MS-B86bl predicts that rhombohedral Hf₂GaC (space group R3̄m) (uniaxial strain ∥ [112̄0]: -1.5%) has an average DOS within approximately ±0.2 eV of the Fermi level of 0.272 states/eV per atom and a mean Fermi speed of 6.486 10⁵ m/s.
DFT-HSE06 predicts that NiAs-type SnCu (space group P63/mmc) (-1.2% biaxial strain in the (10-10) plane) has a calculated band gap of 0.00 eV.
mBEEF gives tetragonal Cu₃BiTe₄ (space group I4/mmm) (remark: doubtful: it includes the strain energy of another functional's geometry) a formation energy from the elements of 0.09 eV/atom.
DFT-r2SCAN predicts that rhombohedral BaPdAgZn (space group R3m) has a formation energy from the elements of -0.42 eV/atom.
mBEEF predicts that rhombohedral In₂Al₂P₃As (space group R3m) (uniaxial strain ∥ [0001]: +1%) has a volume per atom of 23.7 Å3/atom.
DFT-r2SCAN gives KNa4F5 (space group R-3m) (remark: without LO-TO splitting) an ω_max(Γ) of 388 cm⁻¹.
DFT-PBEsol gives orthorhombic W₃Fe (space group Cmmm) a Hill-averaged Poisson ratio of 0.300, a longitudinal sound velocity vl (polycrystalline) of 5.142 km/s, a polycrystalline transverse sound velocity of 2.749 km/s and a ΘD (elastic) of 374.3 K.
DFT-HSE06 gives rhombohedral Mg₂GaBiO₆ (space group R3) (biaxial ε∥ = -1.5%, (101̄0) plane) a volume per atom of 10.7 Å3/atom.
r²SCAN-L predicts that tetragonal HfRu₂P₂ (space group I4/mmm) has a volume per atom of 14.6 Å3/atom.
MS-PBEl predicts that tetragonal Mo₂Ru₃RhSi₂ (space group I4mm) has an average DOS within approximately ±0.4 eV of the Fermi level of 0.459 states/eV per atom.
DFT-HSE06 predicts that trigonal BeCd₃Te₄ (space group P3m1) has a calculated band gap of 1.81 eV.
r²SCAN+D3(BJ) predicts that VMo2S5Se (space group P3m1) (on the lattice of WMo2S5Se) has an average DOS within approximately ±0.2 eV of the Fermi level of 0.123 states/eV per atom, a spin polarization ratio near the Fermi energy of -62.74 % and a maximum local spin moment of 0.956 μB.
PET-MAD-S 1.6 (machine-learned potential) predicts that rhombohedral TlVF₆ (space group R3̄m) has a Hill-averaged shear modulus GH of 7.29 GPa, a Hill-averaged Young's modulus of 19.35 GPa, an elastic stiffness coefficient c11 of 39.06 GPa, an elastic stiffness coefficient c12 of 16.01 GPa, an elastic stiffness coefficient c13 of 5.22 GPa and an elastic stiffness coefficient c33 of 38.07 GPa.
HSE06+D3 gives monoclinic Au₂Ga₂Se₃S (space group Pm) a volume per atom of 25.1 Å3/atom.
OFR2 gives orthorhombic Hf₂V₂CN₃ (space group Pmm2) (remark: doubtful: it includes the strain energy of another functional's geometry) a formation energy from the elements of -1.36 eV/atom.
r²SCAN+D3(BJ) predicts that orthorhombic KNaCuAs (space group Ama2) has a formation energy from the elements of -0.42 eV/atom.
DFT-r2SCAN gives monoclinic CaMg₅Se₆ (space group C2/m) (remark: without LO-TO splitting) an ω_max(Γ) of 318 cm⁻¹.
DFT-PBEsol predicts that alpha-PbO2-type GeO₂ ((001)-plane biaxial strain: +1.5%, cell clamped out of plane) has a lowest zone-centre optic mode frequency (negative when imaginary) of 180.0 cm⁻¹, a mean electronic dielectric constant ε∞ of 4.777 and a static refractive index n(0) averaged over directions of 2.186. When unstrained GeO2 (P42/mnm) is measured, the electronic permittivity is 4.4 (along c). When unstrained GeO2 (quartz, P3121) is measured, the refractive index is 1.735.
r²SCAN+D3(BJ) gives TeOF2 (space group Pca21) (remark: without LO-TO splitting) an ω_max(Γ) of 757 cm⁻¹.
PET-OMAD-S (machine-learned potential) predicts that ferroelectric orthorhombic HfO₂ (uniaxial strain ∥ [100]: -0.5%) has a directionally averaged lattice thermal conductivity κL at 300 K of 11.25 W/(m·K) and a directionally averaged lattice thermal conductivity at 300 K without isotope scattering of 11.29 W/(m·K). Experiment gives unstrained HfO2 (phase not stated) a thermal conductivity of 1.73 W/(m K) (ceramic, density 9.0 g/cm3).
DFT-HSE06 predicts that monoclinic Sn₅CdS₆ (space group C2/m) has a theoretical density of 5.122 g/cm^3, an average nearest-neighbor distance of 2.737 Å, an a-axis length of 7.116 Å, a b-axis lattice constant of 12.13 Å, a lattice constant c of 7.146 Å and a ∠(a, c) of the conventional cell of 109.3 deg.
r²SCAN+D3(BJ)-ATM gives orthorhombic ordered Rb₀.₆Li₀.₄I (space group Immm) a volume per atom of 37.8 Å3/atom.
DFT-r2SCAN predicts that monoclinic ordered Mo₀.₇₅W₀.₂₅O₃ (space group Cm) has an a-axis length of 10.71 Å, a b-axis lattice constant of 10.70 Å, a lattice constant c of 3.937 Å, a theoretical density of 4.887 g/cm^3, an average nearest-neighbor distance of 1.756 Å and a ∠(a, c) of the conventional cell of 90.06 deg.
rVV10 predicts that monoclinic BiSbTe₃ (space group Cm) has a Hill-averaged shear modulus GH of 15.69 GPa, a Hill-averaged Young's modulus of 40.48 GPa, a Γ-point frequency of the computational cell's topmost phonon branch of 147.5 cm⁻¹, a ΔE_mix vs. R3m Bi₂Te₃ and R3m Sb₂Te₃ of 0.693 meV/atom and a Hill-averaged Poisson ratio of 0.290.